{"compound": "InCl", "space_group": "Cmcm", "system": "+0.75% (001) biaxial strain", "experiment": "unstrained InCl (P213): volume = 29.56 Å³/atom (diffraction)", "method": "PBEsol", "volume per atom [A^3/atom]": 27.7}
{"compound": "AgCu3Ba2O4", "space_group": "C2/m", "system": "under an applied pressure of 1.5 GPa", "method": "HSE06", "volume per atom [A^3/atom]": 16.8}
{"compound": "ZnCdSi2Sb4", "space_group": "I-4", "method": "LDA", "volume per atom [A^3/atom]": 27.7}
{"compound": "Cu2BeCl4", "space_group": "I-42m", "method": "GFN1-xTB (tight binding)", "volume per atom [A^3/atom]": 21.5}
{"compound": "Cd2HgZnSTe3", "space_group": "Amm2", "method": "PET-OMat-S (machine-learned potential)", "volume per atom [A^3/atom]": 32.1}
{"compound": "GaInSb2", "space_group": "R3m", "method": "MS-PBEl", "volume per atom [A^3/atom]": 32.4}
{"compound": "CdLi2SiSe4", "space_group": "I-42m", "method": "PET-OMAD-S (machine-learned potential)", "volume per atom [A^3/atom]": 23.4}
{"compound": "BiCaS2Br", "space_group": "C2/m", "method": "r²SCAN+rVV10", "volume per atom [A^3/atom]": 26.9}
{"compound": "Zr2N", "space_group": "Pnnm", "method": "MS-PBEl", "volume per atom [A^3/atom]": 16.2}
{"compound": "AlIn5P4Sb2", "space_group": "P3m1", "system": "+1.5% [1-100] uniaxial strain", "method": "PBEsol", "volume per atom [A^3/atom]": 27.5}
{"compound": "Mg4Rb2KCsP4", "space_group": "I4mm", "method": "r²SCAN+D3(BJ)-ATM+SOC", "volume per atom [A^3/atom]": 26.4}
{"compound": "PtPdCa2H8", "space_group": "C2/m", "method": "PBEsol", "volume per atom [A^3/atom]": 10.4}